{"formula": "Ag₂H₆SeSO₁₀", "sg": "No. 1", "case": "keeping the Na₂H₆SeSO₁₀ lattice", "xc": "DFT (PBEsol)", "static dielectric constant": 7.5}
{"formula": "GaAlSb₂ (gallium aluminum antimonide)", "sg": "No. 8", "xc": "PET-MAD-S 1.6 (machine-learned potential)", "volume [Å³/atom]": 29.2}
{"formula": "Pb₂SiC", "sg": "No. 160", "xc": "MACE-MPA-0 (machine-learned potential)", "remark": "doubtful: it relaxed to a cell whose proportions differ from the given one's by over 8%", "volume [Å³/atom]": 26.0}
{"formula": "Ti₄Pt₃CoSi₈ (titanium platinum cobalt silicide)", "sg": "No. 6", "xc": "r2SCAN meta-GGA", "density of states within about 0.4 eV of the Fermi level [states/eV per atom]": 0.525}
{"formula": "AuSb₂ (gold antimonide)", "sg": "No. 225", "xc": "optB86b-vdW", "volume [Å³/atom]": 26.6, "measured": "volume 24.57 Å³/atom (diffraction)"}
{"formula": "WMoO4", "case": "sheet", "xc": "PBE0@PBE", "electron affinity [eV]": 4.64}
{"formula": "GeSiO₄", "sg": "No. 20", "xc": "SevenNet-l3i5+D3(BJ) (machine-learned potential)", "volume [Å³/atom]": 14.1}
{"formula": "GaAlAs2", "sg": "P3m1", "xc": "DFT (PBEsol)", "volume [Å³/atom]": 23.0}